DFT results

PbSi2Ge3 [C222], +3% biaxial strain in the (010) plane | DFT-PBE | volume per atom: 26.0 Å³/atom
cubic Cs2CuF6 [Fm-3m], biaxially strained by -3% in the (001) plane | DFT-PBEsol (remark: doubtful) | volume per atom: 19.0 Å³/atom [observed: unstrained Cs2CuF6 (Fm-3m): volume 19.41 Å³/atom (diffraction)]
monoclinic InGaAl2P4 [Pm] | DFT-r2SCAN | volume per atom: 21.6 Å³/atom
Mo2GeSi3 [Aem2] | PET-OMAD-S (machine-learned potential) | volume per atom: 13.7 Å³/atom
tetragonal TlCuZrN2 [P-4m2] | PET-OMat-S (machine-learned potential) | volume per atom: 18.6 Å³/atom
rhombohedral Zr2Co2PSb [R3m], P = 4.5 GPa | SevenNet-l3i5 (machine-learned potential) | volume per atom: 17.1 Å³/atom
rhombohedral PdAu [R-3m], biaxially strained by +2.25% in the (10-10) plane | PET-MAD-S 1.6 (machine-learned potential) | volume per atom: 16.5 Å³/atom
orthorhombic NbVSiGe [Pmmm] | PET-MAD-S 1.6 (machine-learned potential) | volume per atom: 15.1 Å³/atom
cubic Na2LiScF6 [Fm-3m] | DFT-PBEsol | volume per atom: 12.4 Å³/atom
t-zirconium oxide, biaxially strained by +3.6% in the (001) plane | DFT-PBE | volume per atom: 12.2 Å³/atom [observed: unstrained ZrO2 (P42/nmc): volume 11.13 Å³/atom (diffraction)]
LiGaNb2O6 [Pmm2], at 8 GPa | DFT-PBEsol | volume per atom: 10.9 Å³/atom
TaW2 [Fmmm], -0.75% biaxial strain in the (001) plane | DFT (LDA) | volume per atom: 15.8 Å³/atom
AuTeI [P21/c], +3% biaxial strain in the (010) plane | PBE+D3(BJ) | volume per atom: 32.5 Å³/atom [observed: unstrained AuTeI (P21/c): volume 32.36 Å³/atom (diffraction)]
HfPtS4 [P2/m] | PBE+D3(BJ) | volume per atom: 19.7 Å³/atom
rhombohedral Cu2Sc3GaO8 [R-3m], biaxially strained by -3% in the (11-20) plane | MACE-MPA-0 (machine-learned potential) | volume per atom: 11.4 Å³/atom
orthorhombic Eu2Sm9Fe4In9 [Cmmm] | PBE+U | volume per atom: 25.9 Å³/atom
monoclinic ordered Ta1.5Nb0.5O5 [Pm] | MACE-MPA-0 (machine-learned potential) (remark: doubtful) | volume per atom: 14.3 Å³/atom
orthorhombic yttrium chromite, biaxially strained by +2% in the (100) plane | DFT-PBE (remark: not the ground state) | volume per atom: 11.4 Å³/atom
orthorhombic WGeO4 [Pnna] | DFT-PBE | volume per atom: 13.7 Å³/atom
monoclinic SnWO5 [Pm] | DFT-PBE | volume per atom: 14.1 Å³/atom
HfO2 [P42/nmc] | DFT-PBE | volume per atom: 11.2 Å³/atom [observed: HfO2 (P21/c): volume 11.53 Å³/atom (diffraction)]
tetragonal TiTaC2 [P4/mmm] | DFT-PBEsol | volume per atom: 10.5 Å³/atom
orthorhombic BaSr2Ti3O9 [Cmmm] | WC | volume per atom: 12.1 Å³/atom
Ag2NiSn [Pmn21], -0.8% biaxial strain in the (010) plane | PET-OMat-S (machine-learned potential) | volume per atom: 16.9 Å³/atom